Computed values

PBEsol predicts that the (100) face of orthorhombic FeCoTe₂ (Imm2, #44) (9.8 Å film) has a DOS within ~0.2 eV of E$_{F}$ of 0.857 states/eV per atom, a spin polarization around the Fermi energy of -17.38 % and a largest local magnetic moment (spin contribution) of 1.890 μB.
PBE gives Mo$_{3}$Te$_{3}$Tl(10$\bar{1}$0) surface (P6$_{3}$/m, No. 176) (8.2 Å film) a work function Φ of 3.63 eV.
PBEsol predicts that Hf$_{2}$O$_{8}$SnZr (Immm, No. 71) has an electron band mass of 0.57 m_e.
PBE+D3(BJ) predicts that LiNZn(110) surface (F$\bar{4}$3m, No. 216) (6.9 Å film) has a calculated electronic band gap of 0.55 eV. Experimentally, bulk LiNZn (F-43m) has a band gap of 1.98 eV (photoacoustic spectroscopy).